Calculated properties

Crystal; Space group; Theory; Shear modulus G [GPa]; Tensile modulus [GPa]; Poisson's ratio; Mass density [g/cm^3]; Incompressibility K [GPa]; AU; experimental value
Cr2PSe6; P-31m; r²SCAN+rVV10; 15.0; 40.4; 0.35; 5.38; 37.4; 4.7; -
NbZn2; P63/mmc; r2SCAN; 92.0; 230; 0.25; 8.40; 155; 0.02; -
LaIr2Zn4; P42/mnm; r2SCAN; 25.7; 72.0; 0.40; 10.8; 120; 1.4; -
Co4Nb2O9; P-3c1; r²SCAN+U; 54.5; 148; 0.36; 5.73; 174; 0.64; bulk modulus = 158.2 GPa (equation-of-state fit to high-pressure cell volumes)
C4H14Cl4HgN2; P21/c; r²SCAN+rVV10; 8.1; 21.6; 0.34; 2.68; 21.5; 1.2; -
VNiP; P-62m; r2SCAN; 107; 267; 0.25; 6.64; 179; 0.11; -
CuCo3S8; R-3; r2SCAN; 53.0; 137; 0.29; 4.74; 109; 0.60; -
Ni2AuGa2; P4/mbm; r2SCAN; 51.0; 139; 0.36; 11.3; 162; 0.03; -
Ca2AuP; P21/m; r2SCAN; 32.3; 81.6; 0.26; 5.41; 57.2; 0.56; -
CuMnHfSe4; Imma; r2SCAN; 24.5; 65.8; 0.34; 6.56; 69.5; 0.79; -
Ag3V4S8; Cm; r2SCAN; 28.7; 76.0; 0.32; 4.65; 71.3; 1.6; -
Sr2InRhO5; Cmc21; r2SCAN; 40.3; 106; 0.32; 6.27; 82.6; 2.4; -
Nb5W5Mo2; C2/m; r2SCAN; 95.8; 255; 0.33; 13.1; 248; 0.34; -
YTi2Si4; Immm; r2SCAN; 73.9; 185; 0.25; 4.26; 122; 0.34; -
Sc5Bi3N; P63/mcm; r2SCAN; 38.0; 96.7; 0.27; 7.49; 70.6; 0.21; -
MnHfO3; R-3; r²SCAN+U; 58.1; 156; 0.34; 7.66; 156; 0.67; -
BaPt2In; R-3m; r2SCAN; 26.5; 69.9; 0.32; 10.3; 61.3; 0.93; -
Y8C3OS3; R-3m; r2SCAN; 74.2; 180; 0.22; 4.89; 105; 0.24; -
NiRuF6; R-3; r²SCAN+U; 31.5; 75.3; 0.20; 4.70; 38.0; 2.5; -
IrCuIn4; P4/mmm; r2SCAN; 32.0; 85.9; 0.34; 9.37; 91.7; 0.00; -
YCu4In6; I-42m; r2SCAN; 34.6; 90.6; 0.31; 7.77; 78.5; 0.47; -
SrZrV2O8; P-3m1; r2SCAN; 28.1; 75.0; 0.34; 3.61; 74.8; 1.5; -
BaSr8; C2/m; r2SCAN; 5.0; 12.9; 0.30; 2.73; 10.6; 10; -
Sc4Pd3Pt; R-3m; r2SCAN; 41.3; 112; 0.36; 8.09; 129; 0.11; -
WMoTeSe3; P3m1; r²SCAN+rVV10; 35.4; 85.4; 0.21; 8.17; 38.0; 3.6; -
Ti2VGa; Ama2; r2SCAN; 65.4; 166; 0.27; 5.78; 122; 0.06; -
Co2TiIn; Fm-3m; r2SCAN; 90.3; 225; 0.25; 8.30; 149; 0.22; -
HfNbIr6; P4/mmm; r2SCAN; 199; 494; 0.24; 19.6; 320; 0.37; -
C11H13FN2O5; P-1; r²SCAN+rVV10; 9.0; 23.3; 0.30; 1.65; 14.9; 7.1; -
KHC3O2; P21/c; r2SCAN; 9.8; 25.7; 0.31; 2.01; 20.4; 1.6; -
Ag2As2Se5; C2/m; r²SCAN+rVV10; 11.6; 30.5; 0.31; 5.52; 23.1; 1.8; -
La3Ni2Cu4; C2/m; r2SCAN; 12.1; 34.6; 0.43; 7.25; 74.8; 1.6; -